Compound, Space group, Case, experiment, Method, Remark, Result
Sr2As2O2Te2Se, C2/m, -, -, AK13, doubtful, mean electron effective mass 0.39 electron masses
InKSi2O6, "C2/c, #15", -, -, DFT (PBEsol), -, shear modulus (Hill average) 56.23 GPa; Young's modulus (Hill average) 143.6 GPa; highest zone-centre vibration of the computed cell 1003 cm⁻¹; Poisson's ratio (Hill average) 0.277; longitudinal speed of sound in a polycrystal 6.656 km/s; transverse speed of sound in a polycrystal 3.698 km/s
GaInN2, "R3m, #160", -, "In0.5Ga0.5N (alloy, wurtzite, P63mc): band gap = 1.75 eV (film, 295 K, optical absorption)", hybrid DFT (HSE06), -, theoretical band gap 1.18 eV
Ag2Mg2RbKTe4, "C222, #21", -, -, PBEsol+D3(BJ), doubtful, hole mass (harmonic mean over directions) 0.781 m_e
PtIr2Ti3, "P4/mmm, #123", +1.2% (001) biaxial strain, -, HISS+SOC, -, volume 15.0 Å³ per atom
NbTaAsP, "Cm, #8", -, -, DFT (PBEsol), -, shear modulus (Hill average) 106.7 GPa; Young's modulus (Hill average) 270.9 GPa; highest zone-centre vibration of the computed cell 399.6 cm⁻¹; energy of mixing from Nb2AsP and Ta2AsP in the Cm structure 0.828 meV/atom; Poisson's ratio (Hill average) 0.269; longitudinal speed of sound in a polycrystal 5.909 km/s
SnCo2Mn, "Fm-3m, #225", -3% [110] uniaxial strain, unstrained SnCo2Mn (Fm-3m): volume = 13.57 Å³/atom (diffraction), DFT (r2SCAN), -, volume 13.0 Å³ per atom
CsGaAsH, P3m1, -, -, PET-OMAD-S (machine-learned potential), -, shear modulus (Hill average) 18.92 GPa; Young's modulus (Hill average) 47.42 GPa; elastic constant C11 69.62 GPa; elastic constant C12 20.34 GPa; elastic constant C13 18.38 GPa; elastic constant C33 42.81 GPa
zinc blende magnesium monosulfide, -, -, "MgS (Fm-3m): refractive index = 2.271 (at 589 nm, 298 K)", HSE06+BSE, -, refractive index at 589 nm with excitons 2.268
Pt2ZrS6, "C2/m, #12", -, -, HSE06+D3(BJ), -, theoretical smallest direct gap 1.781 eV
La5C, R-3m, -, -, optPBE-vdW, -, density of states within about 0.2 eV of the Fermi level 1.219 states/eV per atom
Cd5SSeTe3, Cm, -, -, hybrid DFT (HSE06), -, theoretical band gap 1.21 eV
PbInFeF6, P3m1, -, -, DFT (PBEsol), -, formation energy -2.05 eV per atom
Li2SrSiO4, I-42m, -, -, PBEsol+D3, -, formation energy -2.85 eV per atom
Zn5BeSSe5, "Pm, #6", -, -, DFT (PBEsol), -, volume 20.9 Å³ per atom
Mg3TaN3, Cmcm, "+2% biaxial strain in the (100) plane, other dimensions held", -, MACE-MPA-0 (machine-learned potential), -, "energy relative to the unstrained cell 6.465 meV/atom; mean in-plane stress, positive in tension 3.708 GPa"
InSiTe2S, "C2, #5", -, -, r2SCAN+D3(BJ), -, shortest distance from Te to its first shell of neighbours 2.512 Å; longest distance from Te to its first shell of neighbours 2.513 Å
SrCs2Cl4, "I4/mmm, #139", -, -, hybrid DFT (HSE06), -, theoretical smallest direct gap 6.192 eV; hole mass (harmonic mean over directions) 3.304 m_e; shear modulus (Hill average) 7.44 GPa; Young's modulus (Hill average) 19.36 GPa; elastic constant C11 37.47 GPa; elastic constant C12 3.92 GPa
SrH2Se2, "C2/m, #12", -, -, HSE06+D3(BJ), -, volume 23.2 Å³ per atom
ZnAuNi2, "Cmmm, #65", -, -, DFT (r2SCAN), -, lattice constant a 5.443 Å; lattice constant b 6.667 Å; lattice constant c 2.839 Å; density 12.24 g/cm³; mean distance to the nearest neighbour 2.578 Å
Ti3ZrTe8, "R-3m, #166", -1.5% [1-100] uniaxial strain, -, r2SCAN+D3(BJ), -, lattice constant a 7.550 Å; lattice constant c 20.77 Å; density 6.043 g/cm³; mean distance to the nearest neighbour 2.778 Å; shortest distance from Te to its first shell of neighbours 2.763 Å; longest distance from Te to its first shell of neighbours 2.864 Å
NiAlP, "P-6m2, #187", in the MgNiP lattice, -, PBEsol+DMFT, -, largest lasting moment of a d shell in the paramagnet 0.031 μB; largest instantaneous moment of a d shell 0.981 μB; mass enhancement of the quasiparticles 1.123
GeBiTe3, "R-3, #148", +4.5% [1-100] uniaxial strain, -, HSE06+D3(BJ), -, "theoretical smallest direct gap 0.461 eV; energy relative to the unstrained cell 8.778 meV/atom; uniaxial stress, positive in tension 1.948 GPa"
SnHgK2Se4, "I-42m, #121", +3% biaxial (001) strain at constant perpendicular cell length, -, DFT (PBEsol), -, "energy relative to the unstrained cell 7.243 meV/atom; mean in-plane stress, positive in tension 1.283 GPa"